DFT results

Crystal  Symmetry  Functional  Result  expt.
cubic SrF2  Fm-3m  HSE  C33 124 GPa; C44 31.0 GPa; C66 31.0 GPa  C44 = 31.28 GPa (fluorite, single crystal, 300 K, ultrasonic)
monoclinic iodine(I) chloride  P2₁/c, #14  GGA-PBEsol  calculated VBM–CBM gap 1.71 eV  -
full-Heusler Co₂TiSn  -  r²SCAN  atomization energy per atom 4.69 eV per atom  -
chalcopyrite copper thiogallate  -  GGA-PBE  static dielectric constant 11.5  static permittivity = 9.53 (average over crystal directions)